DFT results

| Crystal | Space group | Case | Functional | Computed bandgap [eV] | experiment |
|---|---|---|---|---|---|
| Hf₄TiN₅ | #139 | - | DFT (r2SCAN) | 0.00 | - |
| α-sodium aluminum dioxide | - | -1.2% equibiaxial strain in (0001) | DFT-PBEsol | 4.81 | - |
| In₄N₃P | #156 | - | rSCAN | 0.00 | - |
| delafossite AgRhO₂ | - | - | HSE06@PBE | 1.90 | optical gap 1.7 eV (the onset of absorption, at an unstated temperature, by diffuse reflectance, on a powder in KBr) |
| Cd2SSe | Pmn21 | +1.2% shear strain between [100] and [010] | DFT (r2SCAN) | 1.39 | - |
| Zn₄SSeTe₂ | #156 | - | GW (G₀W₀@PBEsol) | 1.18 | - |
| CaCu5-type LaCo5 | P6/mmm | - | DFT (r2SCAN) | 0.00 | - |
| MgO | Fm-3m | +2.4% biaxial strain in the (111) plane | HSE06@PBE | 5.69 | unstrained MgO (magnesia, Fm-3m): band gap 7.8 eV |